r2SCAN meta-GGA predicts that YGaO$_{2}$Te (P4mm) has a V/N of 18 A^3/atom.
GGA-PBEsol gives Fr$_{2}$Na$_{3}$Br$_{4}$Cl (C2/m) a V/N of 34 A^3/atom.
PET-OMAD-S (machine-learned potential) predicts that Na$_{2}$BaSnCl$_{6}$ (R3) has a V/N of 29 A^3/atom.
r2SCAN meta-GGA predicts that SnPbGe$_{2}$ (P3m1) has a V/N of 30 A^3/atom.
r2SCAN meta-GGA gives GeS2 (I-42d) (+2.4% biaxial strain in the (110) plane) a V/N of 25 A^3/atom. In the lab, unstrained GeS2 (I-42d) shows a volume of 22.88 Å³/atom (diffraction).
GGA-PBEsol gives Zn2STe (P-4m2) a V/N of 23 A^3/atom.
DFT-LDA predicts that In$_{2}$Al$_{5}$As$_{4}$P$_{3}$ (R3m) has a V/N of 23 A^3/atom.
HSE06 hybrid DFT predicts that WRu$_{4}$Al$_{3}$ (I4/mmm) (uniaxial strain ∥ [100]: -1.5%) has a V/N of 13 A^3/atom.